{"formula": "Si", "sg": "P21/m", "xc": "DFT-PBEsol", "computed max. energy gap near EF [eV]": 0.697, "computed energy separation between the highest filled and lowest empty states [eV]": 0.697, "observed": "Si (diamond structure, Fd-3m): band gap 1.12 eV"}
{"formula": "Ag2MgSe4Sn", "sg": "I-42m", "case": "point defect Cd_Ag, substituted fraction x = 1/10", "xc": "hybrid DFT (HSE06)", "computed max. energy gap near EF [eV]": 0.859, "computed energy separation between the highest filled and lowest empty states [eV]": 0.000}
{"formula": "FeLiO8W2", "sg": "C2/c", "xc": "hybrid DFT (HSE06)", "remark": "not the ground state", "computed max. energy gap near EF [eV]": 3.474, "computed energy separation between the highest filled and lowest empty states [eV]": 3.474, "largest local magnetic moment (spin contribution) [Bohr magnetons]": 4.167, "observed": "ordered moment 4.2 μB (monoclinic wolframite-type double tungstate, for Fe, 5 K, neutron powder diffraction)"}
{"formula": "Mg3S4Se2Zn3", "sg": "P3m1", "case": "point defect P_S (site 3 of 4), x_P = 6.25%", "xc": "hybrid DFT (HSE06)", "remark": "doubtful: the run may have ended in a false, metastable or unconverged electronic or spin state", "computed max. energy gap near EF [eV]": 2.961, "total spin magnetic moment of the cell [Bohr magnetons]": 0.000, "largest local magnetic moment (spin contribution) [Bohr magnetons]": 0.000}
{"formula": "As3B4Ga2Sb3", "sg": "P3m1", "xc": "HSEsol", "computed max. energy gap near EF [eV]": 0.868, "computed energy separation between the highest filled and lowest empty states [eV]": 0.868}
{"formula": "YSc2In3N6", "sg": "Pmm2", "case": "neutral Sc-on-In antisite (site 3 of 3), 24-atom cell", "xc": "DFT-PBEsol", "computed max. energy gap near EF [eV]": 1.153, "computed energy separation between the highest filled and lowest empty states [eV]": 1.153}
{"formula": "BrIPb", "sg": "R-3m", "case": "point defect Cu_i^{×}, 24-atom simulation cell", "xc": "rVV10", "computed max. energy gap near EF [eV]": 1.777, "computed energy separation between the highest filled and lowest empty states [eV]": 0.000}
{"formula": "ordered In0.125Al0.875As0.875Sb0.125", "sg": "Cm", "case": "point defect Al_As^{×} (site 1 of 7), 48-atom simulation cell", "xc": "RS-DDH", "remark": "doubtful", "computed max. energy gap near EF [eV]": 0.627, "computed energy separation between the highest filled and lowest empty states [eV]": 0.627}
{"formula": "AlB4N4As", "sg": "I-4m2", "case": "neutral As vacancy, 50-atom cell", "xc": "hybrid DFT (HSE06)", "computed max. energy gap near EF [eV]": 2.127, "computed energy separation between the highest filled and lowest empty states [eV]": 0.000}
{"formula": "AlF5H2K2O", "sg": "Cmcm", "xc": "MS-PBEl", "computed max. energy gap near EF [eV]": 6.974, "computed energy separation between the highest filled and lowest empty states [eV]": 6.974}
{"formula": "α-Cu3V2O8", "sg": "P-1", "case": "P substituting for V, 1 in 4", "xc": "HISS", "computed max. energy gap near EF [eV]": 3.851, "computed energy separation between the highest filled and lowest empty states [eV]": 3.851, "total spin magnetic moment of the cell [Bohr magnetons]": 6, "largest local magnetic moment (spin contribution) [Bohr magnetons]": 0.811, "observed": "undoped Cu3V2O8 (P-1): band gap 2.18 eV (powder, diffuse reflectance)"}
{"formula": "MgO3V", "sg": "Cmcm", "case": "point defect In_V, substituted fraction x = 1/6", "xc": "r²SCAN+D3(BJ)-ATM", "computed max. energy gap near EF [eV]": 1.526, "computed energy separation between the highest filled and lowest empty states [eV]": 0.000}
{"formula": "BiSbSc2Te6", "sg": "P1", "xc": "HSE06+D3(BJ)", "computed max. energy gap near EF [eV]": 1.061, "computed energy separation between the highest filled and lowest empty states [eV]": 1.061}
{"formula": "O8V3Zn2", "sg": "C2/m", "xc": "r²SCAN+D3(BJ)-ATM", "computed max. energy gap near EF [eV]": 0.644, "computed energy separation between the highest filled and lowest empty states [eV]": 0.000}
{"formula": "monoclinic Ge2In2O7", "case": "point defect Si_Ge, x_Si = 16.7%", "xc": "WC", "computed max. energy gap near EF [eV]": 2.107, "computed energy separation between the highest filled and lowest empty states [eV]": 2.107, "observed": "undoped Ge2In2O7 (C2/m): band gap 4.43 eV"}
{"formula": "CdHg2ZnS4", "sg": "I-42m", "case": "Ga substituting for Zn, 1 in 4", "xc": "hybrid DFT (HSE06)", "computed max. energy gap near EF [eV]": 1.219, "computed energy separation between the highest filled and lowest empty states [eV]": 0.000}